{"formula": "PW", "sg": "P6_3/mmc", "case": "started as NiAs type", "xc": "r²SCAN-L", "volume [Å³ per atom]": 14.6, "measured": "PW (Pnma): volume = 14.39 Å³/atom (diffraction)"}
{"formula": "BaFNaS", "sg": "P4/nmm", "xc": "DFT (r2SCAN)", "volume [Å³ per atom]": 22.6}
{"formula": "CuO4Pb2", "sg": "I4/mmm", "xc": "DFT (r2SCAN)", "volume [Å³ per atom]": 13.0}
{"formula": "Zr3AlCN", "sg": "P-3m1", "xc": "r²SCAN+SOC", "volume [Å³ per atom]": 15.5}
{"formula": "Br3CdI3InTl", "sg": "P1", "xc": "optB88-vdW", "volume [Å³ per atom]": 37.5}
{"formula": "BaCF", "sg": "C2/m", "xc": "DFT (r2SCAN)", "volume [Å³ per atom]": 21.5}
{"formula": "AsFO", "sg": "P-1", "case": "at 8 GPa", "xc": "rVV10", "volume [Å³ per atom]": 12.6}
{"formula": "Bi3Nb2Ta", "sg": "I4_1md", "xc": "DFT (r2SCAN)", "volume [Å³ per atom]": 22.9}